Calculated properties

formula; symmetry; case; method; remark; result; experiment
MgCdS2; R-3m, rhombohedral; Ga-for-Cd substitution, 1 in 7; DFT (PBEsol); -; "theoretical widest gap near the Fermi level 0.953 eV; theoretical gap between filled and empty levels 0.000 eV"; -
Si8Ge7C; F-43m, cubic; -; DFT (PBEsol); -; "density of states within about 0.4 eV of the Fermi level 0.101 states/eV per atom; energy of mixing from SiC and SiGe in the F-43m structure 163.4 meV/atom"; -
Al3InGa4Sb8; P1, triclinic; -; r2SCAN meta-GGA; doubtful: it includes the strain energy of another functional's geometry; energy of mixing from InGaSb2 and AlGaSb2 in the Cm structure 2.080 meV/atom; -
InAlO3; R32, rhombohedral; Sn-for-In substitution, 25% Sn; PBE0; doubtful: the moment doesn't fit the electron count, so bands are partly filled on this k-mesh; "theoretical widest gap near the Fermi level 2.817 eV; theoretical gap between filled and empty levels 0.000 eV; net spin moment of the cell 0.778 μB; largest spin moment on one atom 0.295 μB"; -
Al8As7Sb; C2, monoclinic; Ga-for-Al substitution (site 2 of 4), 1 in 16; r2SCAN meta-GGA; -; substitution energy 0.3 eV; -
InGaAl2N4; I-4; (100) surface, 4.6 Å film; DFT (PBE); -; "mean distance to the nearest neighbour 1.836 Å; distance between the film's outermost nuclei 3.853 Å; shortest distance between two atoms 1.502 Å"; -
Ag3AuS2; R32, rhombohedral; (0001) slab, 8.2 Å film; HSE06@PBE; -; ionization energy 6.6 eV; -
orthorhombic MgSiN2; -; O-for-N substitution (site 1 of 2), 12.5% O; RPBE+D3; -; "net spin moment of the cell 1 μB; largest spin moment on one atom 0.230 μB"; -
Cd2P3I; C2/c, monoclinic; (001) slab, 14.7 Å film; HSE03; doubtful: a missing or small moment may come from starting with too little spin, or none; theoretical band gap 0.0 eV; bulk Cd2P3I (C2/c): band gap 1.74 eV (powder)
Ru2CoNi; Pmmm, orthorhombic; -; MACE-MPA-0 (machine-learned potential); -; bulk modulus 264 GPa; -
Cu2SO4; Fddd, orthorhombic; neutral S antisite on the Cu site, 28-atom cell; r2SCAN+D3(BJ); -; "net spin moment of the cell 1 μB; largest spin moment on one atom 0.394 μB"; -
La2TaSbO8; Cm, monoclinic; -; DFT (PBEsol); doubtful: the cell and its end members may not have kept one structure; energy of mixing from LaTaO4 and LaSbO4 in the Cmc21 structure -0.068 meV/atom; -
L-SbOF; Pnma; neutral O vacancy, 24-atom cell, from the pure elements; r2SCAN meta-GGA; doubtful: it includes the strain energy of another functional's geometry; formation energy 4.3 eV; -
PbSnSe2; R-3m, rhombohedral; -; DFT (PBEsol); -; volume 27 Å³/atom; -
TaWS2Se2; P3m1, trigonal; P-for-S substitution (next to 3 W), 1 in 8; r2SCAN+D3(BJ); -; "lattice constant a 3.327 Å; lattice constant c 12.53 Å; mean distance from the doped site to its 3 nearest neighbours 2.409 Å; change in volume per atom 0.173 %"; -
LaRu3SiSb; P-6m2, hexagonal; -; DFT (PBEsol); -; density of states within about 0.2 eV of the Fermi level 0.828 states/eV per atom; -
TlGaPAs; R3m, rhombohedral; neutral H interstitial, 28-atom cell; DFT (PBEsol); -; theoretical gap between filled and empty levels 0.000 eV; -
CdPdO2; Pmna, orthorhombic; (110) slab, 7.0 Å film; DFT (PBEsol); -; electron affinity 4.9 eV; -
GaSe; P6_3/mmc, hexagonal; (10-10) slab, 9.8 Å film; DFT-LDA; -; density of states within about 0.2 eV of the Fermi level 0.302 states/eV per atom; -
B2O3; R-3c, rhombohedral; nanosheet, 3 layers; r2SCAN+rVV10; -; ionization energy 7.5 eV; -
CGeSi6; P3m1, trigonal; (11-20) slab, 5.5 Å film; DFT (PBEsol); -; density of states within about 0.2 eV of the Fermi level 0.279 states/eV per atom; -
Ge2SSe; -; nanosheet; HSEsol; -; ionization energy 4.7 eV; -
Hf2Ti2N4Br3Cl; Pm, monoclinic; -; PBE+D3(BJ); -; formation energy -1.7 eV/atom; -
Zn2SeTe; P3m1, trigonal; (11-20) slab, 8.2 Å film; LAK; -; theoretical smallest direct gap 2.682 eV; bulk ZnSe0.5Te0.5 (alloy, F-43m): band gap 2.3 eV
SnO2; Pbca, orthorhombic; (010) slab, 4.8 Å film; rigid-ion Morse (force field); -; surface energy 2.2 J/m2; -
ε-Ti2N; P4_2/mnm, tetragonal; (100) slab, 9.9 Å film; DFT (PBE); -; work function 3.3 eV; -
Hf3SSe5; Cm, monoclinic; nanosheet, 2 layers; PBE+D3(BJ); -; cleavage energy 0.4 J/m2; -
Fe2CoNi; P4/mmm, tetragonal; (110) slab, 6.2 Å film; PET-OMat-S (machine-learned potential); -; surface energy 2.1 J/m2; -
Al4P3As; R3m, rhombohedral; Ge-for-As substitution, 1 in 4; PET-OMAD-S (machine-learned potential); -; substitution energy 1.7 eV; -
Mg5Se2Te3; C2/m; (100) surface, 13.7 Å film; CHGNet 0.3.0 (machine-learned potential); -; surface energy 0.1 J/m2; -
In4Ga4As7Sb; Amm2, orthorhombic; neutral As monovacancy (site 3 of 5), 32-atom cell; DFT (PBEsol); -; "mean outward shift of the defect site's first shell of neighbours -0.243 Å; largest shift of a host atom 0.500 Å"; -
HfTaC2; P4/mmm, tetragonal; -; r2SCAN meta-GGA; -; density of states within about 0.4 eV of the Fermi level 0.226 states/eV per atom; -